crystal  symmetry  system  theory  result  observed
Ge3Ni4Si  P21/m, #11  (10-2) slab, spin polarization neglected  r2SCAN  γ_surf 1.56 J m⁻²  -
SeSi4Ti3  I-4m2, #119  -  r2SCAN  shear modulus 90 GPa; elastic modulus (E) 216 GPa  -
bismuth magnesium oxide Bi2MgO6  P-31m, #162  -  HSE06  calculated band gap 1.84 eV  Bi2MgO6 (trirutile, P42/mnm): band gap 1.66 eV (powder, UV-Vis diffuse reflectance)
cuprite Cu2O  -  -  r²SCAN+U+rVV10  bulk modulus 125 GPa  bulk modulus 105 GPa
Mg-Ir-Sn compound MgIrSn  Fddd, #70  -  r2SCAN  bulk modulus 117 GPa  -
In2Mn3O18Te3  R32, #155  -  r2SCAN  crystallographic density Dx 5.82 g cm⁻³; E_compound − E_competing phases 29 meV/atom; cohesion energy 4.29 eV atom⁻¹  -
HfLa2Pb6Sn2Te13  P-1, #2  -  r²SCAN+rVV10  cell volume per atom 35.6 Å3/atom  -
Sb2Se3  C2/m, #12  -  HSE06+D3  calculated band gap 0.70 eV  Sb2Se3 (Pnma): band gap 1.2 eV (300 K)
BaNa2O6S  Cmc21, #36  -  r²SCAN+rVV10  shear modulus 15 GPa; elastic modulus (E) 39 GPa  -
(VO)2P2O7  Pbcn  -  r2SCAN  magnetization M 0.00 μB/atom  -
Zr2CO  P63mc  -  r2SCAN  cell volume per atom 12.7 Å3/atom  -
GaTh2Hf3N3  Cmcm  (001) surface  r2SCAN  γ_surf 1.83 J m⁻²  -